monoclinic K3Er2RhS6 (C2/m) by DFT (r2SCAN) (remark: 4f moments left out) → net spin moment 0.00 μB per atom
CoFe$_{3}$ (P4$_{2}$/mmc, tetragonal) by DFT (r2SCAN) → net spin moment 2.46 μB per atom; vs measured: Fe0.75Co0.25 (alloy, Im-3m): saturation moment per atom = 2.45 μB (magnetization)
Mn6SiB2 (Immm) by DFT (r2SCAN) → net spin moment 0.00 μB per atom
Ba2Sr2SiTe2 (I212121) by r²SCAN+rVV10 → net spin moment 0.00 μB per atom
σ-OsW$_{2}$ by DFT (r2SCAN) → net spin moment 0.00 μB per atom
NbLi$_{3}$O$_{4}$ (P2/c, monoclinic) by DFT (r2SCAN) → net spin moment 0.00 μB per atom
spinel Zr$_{2}$CuS$_{4}$ by DFT (r2SCAN) → net spin moment 0.00 μB per atom
ZrScRa$_{2}$O$_{5}$F (P4mm, tetragonal) by hybrid DFT (HSE06) → net spin moment 0.00 μB per atom
Sn$_{4}$CuPt$_{3}$ (P$\bar{3}$m1, trigonal) by DFT (r2SCAN) → net spin moment 0.00 μB per atom
Zr$_{2}$La$_{2}$O$_{5}$Se$_{2}$ (I4/mmm, tetragonal) by DFT (r2SCAN) → net spin moment 0.00 μB per atom
Sn$_{4}$RhSm$_{4}$ (C2/m, monoclinic) by DFT (PBEsol) (remark: 4f moments left out) → net spin moment 0.00 μB per atom
LaInSe2 (R-3m) by r²SCAN+rVV10 → net spin moment 0.00 μB per atom
δ-WN by DFT (r2SCAN) → net spin moment 0.00 μB per atom
CaZn2P2 (P-3m1) by DFT (r2SCAN) → net spin moment 0.00 μB per atom
Cu$_{3}$PdAs (P2$_{1}$/m, monoclinic) by DFT (r2SCAN) → net spin moment 0.00 μB per atom
Re$_{3}$WON$_{7}$H$_{4}$ (Pm, monoclinic) by r²SCAN+rVV10 → net spin moment 0.00 μB per atom
UCaO$_{4}$ (Fd$\bar{3}$m, cubic) by DFT (r2SCAN) → net spin moment 0.00 μB per atom
SnS$_{2}$ (Ibam, orthorhombic) by r²SCAN+rVV10 → net spin moment 0.00 μB per atom
Mn$_{5}$GeB$_{2}$ (I4/mcm, tetragonal) by revTPSS → net spin moment 1.07 μB per atom
V$_{3}$SnPb$_{2}$CaTlO$_{12}$ (P$\bar{1}$, triclinic) by hybrid DFT (HSE06) → net spin moment 0.00 μB per atom
NiY$_{2}$SiCl$_{2}$ (P3m1, trigonal) by r²SCAN+rVV10 (remark: the magnetic order is undecided) → net spin moment 0.09 μB per atom
SnGe$_{2}$O$_{5}$ (Pbam, orthorhombic) by DFT (r2SCAN) → net spin moment 0.00 μB per atom
Ti$_{3}$B$_{5}$O (P$\bar{3}$m1, trigonal) by DFT (r2SCAN) (remark: the magnetic order is undecided) → net spin moment 0.02 μB per atom
W$_{2}$Ti$_{21}$O$_{48}$ (Pmm2, orthorhombic) by DFT (r2SCAN) → net spin moment 0.00 μB per atom
Ti4Cd2Zn2B7 (P-3m1) by DFT (r2SCAN) → net spin moment 0.00 μB per atom
Sn$_{2}$RbCsI$_{6}$ (Pmc2$_{1}$, orthorhombic) by DFT (r2SCAN) → net spin moment 0.00 μB per atom
TiHf$_{6}$AlN$_{10}$ (Cm, monoclinic) by DFT (r2SCAN) → net spin moment 0.00 μB per atom
TaAgCa$_{2}$O$_{6}$ (P2$_{1}$/m, monoclinic) by DFT (r2SCAN) → net spin moment 0.00 μB per atom
AuZnF$_{7}$ (Pmma, orthorhombic) by r²SCAN+rVV10 → net spin moment 0.00 μB per atom
Sn$_{8}$Zn$_{15}$GeO$_{32}$ (C2/m, monoclinic) by r²SCANh → net spin moment 0.00 μB per atom
Ga$_{2}$Zn$_{2}$S$_{5}$ (P1, triclinic) by DFT (r2SCAN) → net spin moment 0.00 μB per atom
Ru$_{7}$Mo (P$\bar{6}$m2, hexagonal) by DFT (r2SCAN) → net spin moment 0.00 μB per atom